DFT results

Task: estimate the r2SCAN+U result for CsPuVCl6 [#149].
Answer: net magnetic moment μ 0.0 μ_B/atom

Task: estimate the r2SCAN result for Y3Mg3PdPt2 [#189].
Answer: Mg–Pd nearest-neighbor distance 2.71 Å, Mg–Pt nearest-neighbor distance 2.86 Å and Y–Pt nearest-neighbor distance 3.00 Å

Task: estimate the r2SCAN+rVV10 result for Rb3HgGe2Br9 [#164].
Answer: formation energy relative to the convex hull 35 meV/atom, cohesive energy of the solid 2.79 eV atom⁻¹, ρ 4.46 g cm⁻³ and ΔH_f (incl. SOC) -1.140 eV atom⁻¹

Q: What does r2SCAN give for GeP3 [R-3m]?
A: The volume-normalized absorption cross section of a small nanosphere in water (400–700 nm) is 7.7 μm²/μm³ and the volume-normalized absorption cross section of a small nanosphere in water (700–1350 nm) is 9.0 μm²/μm³.

Q: What does r2SCAN give for Ba2Mg3Ga [#166] (remark: metallic, and in good metals electrons carry most of the heat)?
A: The K/μ is 1.65, the longitudinal acoustic velocity is 3.58 km s⁻¹, the transverse wave speed c_T is 2.07 km s⁻¹, the v_m is 2.30 km s⁻¹, the Θ_D is 218 K and the minimum lattice contribution to the thermal conductivity is 0.43 W/(m K).

Task: estimate the r2SCAN result for Ho3Ru4Si12 [#64].
Answer: average Bader volume of Ho 15.0 Å^3, average Bader volume of Ru 18.8 Å^3 and average Bader volume of Si 15.0 Å^3

Q: What does r2SCAN give for cubic Laves phase HfCo2?
A: The partial DOS of Hf 5d states at E_F per eV and Hf atom is 0.39 and the partial DOS of Co 3d states at E_F per eV and Co atom is 0.34.

Measurements on EuCuP (P63/mmc) find a Curie temperature of 31 K (for Eu, roughly, of the Eu moments, from the specific heat, on a single crystal).
Task: estimate the r2SCAN+U result for EuCuP [#194].
Answer: Curie temp. 45 K